Computed values

1. ZnGaRhO4 (Imma), temperature: 300: HSE06 lattice contribution to the thermal conductivity at 300 K, maximum over all directions (Boltzmann transport, HSE06) 37.73 W m-1 K-1, directionally averaged lattice thermal conductivity κL of the isotopically pure crystal at 300 K from the HSE06 phonon BTE 35.19 W m-1 K-1, four-phonon scattering fraction for heat-carrying phonons at 300 K (BTE, HSE06) 3.7 %, mean free path above which phonons carry half of the heat at 300 K (Boltzmann transport, HSE06) 220.2 nm, phonon thermal conductivity along a at 300 K from the BTE with HSE06 force constants 31.03 W m-1 K-1, bb component of the lattice thermal conductivity tensor at 300 K (BTE with HSE06 force constants) 37.73 W m-1 K-1
2. wurtzite GaN (P63mc), temperature: 300: HSE06 lattice contribution to the thermal conductivity at 300 K, maximum over all directions (Boltzmann transport, HSE06) 237.42 W m-1 K-1, directionally averaged lattice thermal conductivity κL of the isotopically pure crystal at 300 K from the HSE06 phonon BTE 320.46 W m-1 K-1, four-phonon scattering fraction for heat-carrying phonons at 300 K (BTE, HSE06) 5.0 %, mean free path above which phonons carry half of the heat at 300 K (Boltzmann transport, HSE06) 353.4 nm, phonon thermal conductivity along a at 300 K from the BTE with HSE06 force constants 237.42 W m-1 K-1, bb component of the lattice thermal conductivity tensor at 300 K (BTE with HSE06 force constants) 237.42 W m-1 K-1; vs observed: thermal conductivity 2 W/(cm K) (single crystal, 1e+18 carriers per cm³, in the basal plane, 298 K, n-type, laser flash)
3. CuP2 (P21/c), temperature: 300: HSE06 lattice contribution to the thermal conductivity at 300 K, maximum over all directions (Boltzmann transport, HSE06) 3.98 W m-1 K-1, directionally averaged lattice thermal conductivity κL of the isotopically pure crystal at 300 K from the HSE06 phonon BTE 3.30 W m-1 K-1, four-phonon scattering fraction for heat-carrying phonons at 300 K (BTE, HSE06) 17.0 %, mean free path above which phonons carry half of the heat at 300 K (Boltzmann transport, HSE06) 61.2 nm, phonon thermal conductivity along a at 300 K from the BTE with HSE06 force constants 3.42 W m-1 K-1, bb component of the lattice thermal conductivity tensor at 300 K (BTE with HSE06 force constants) 3.11 W m-1 K-1; vs observed: thermal conductivity 4.66 W/(m K) (single crystal, in the basal plane, 300 K, less the electrons' part, steady-state comparative method)
4. Rh2O3 (Pbcn): HSE06 lattice contribution to the thermal conductivity at 300 K, maximum over all directions (Boltzmann transport, HSE06) 58.95 W m-1 K-1
5. CsTiMoO4(AsO4) (P3), temperature: 300: HSE06 lattice contribution to the thermal conductivity at 300 K, maximum over all directions (Boltzmann transport, HSE06) 1.15 W m-1 K-1, directionally averaged lattice thermal conductivity κL of the isotopically pure crystal at 300 K from the HSE06 phonon BTE 0.90 W m-1 K-1, four-phonon scattering fraction for heat-carrying phonons at 300 K (BTE, HSE06) 34.0 %, mean free path above which phonons carry half of the heat at 300 K (Boltzmann transport, HSE06) 1.6 nm, phonon thermal conductivity along a at 300 K from the BTE with HSE06 force constants 1.15 W m-1 K-1, bb component of the lattice thermal conductivity tensor at 300 K (BTE with HSE06 force constants) 1.15 W m-1 K-1
6. hexagonal delafossite CuScO2, temperature: 300: HSE06 lattice contribution to the thermal conductivity at 300 K, maximum over all directions (Boltzmann transport, HSE06) 49.39 W m-1 K-1, directionally averaged lattice thermal conductivity κL of the isotopically pure crystal at 300 K from the HSE06 phonon BTE 33.17 W m-1 K-1, four-phonon scattering fraction for heat-carrying phonons at 300 K (BTE, HSE06) 8.3 %, mean free path above which phonons carry half of the heat at 300 K (Boltzmann transport, HSE06) 136.1 nm, phonon thermal conductivity along a at 300 K from the BTE with HSE06 force constants 23.75 W m-1 K-1, bb component of the lattice thermal conductivity tensor at 300 K (BTE with HSE06 force constants) 23.75 W m-1 K-1
7. BaGe2O5 (Cmce): HSE06 lattice contribution to the thermal conductivity at 300 K, maximum over all directions (Boltzmann transport, HSE06) 5.73 W m-1 K-1
8. AlGePN4 (I212121), temperature: 300: HSE06 lattice contribution to the thermal conductivity at 300 K, maximum over all directions (Boltzmann transport, HSE06) 77.06 W m-1 K-1, directionally averaged lattice thermal conductivity κL of the isotopically pure crystal at 300 K from the HSE06 phonon BTE 78.75 W m-1 K-1, four-phonon scattering fraction for heat-carrying phonons at 300 K (BTE, HSE06) 1.3 %, mean free path above which phonons carry half of the heat at 300 K (Boltzmann transport, HSE06) 331.0 nm, phonon thermal conductivity along a at 300 K from the BTE with HSE06 force constants 65.04 W m-1 K-1, bb component of the lattice thermal conductivity tensor at 300 K (BTE with HSE06 force constants) 77.06 W m-1 K-1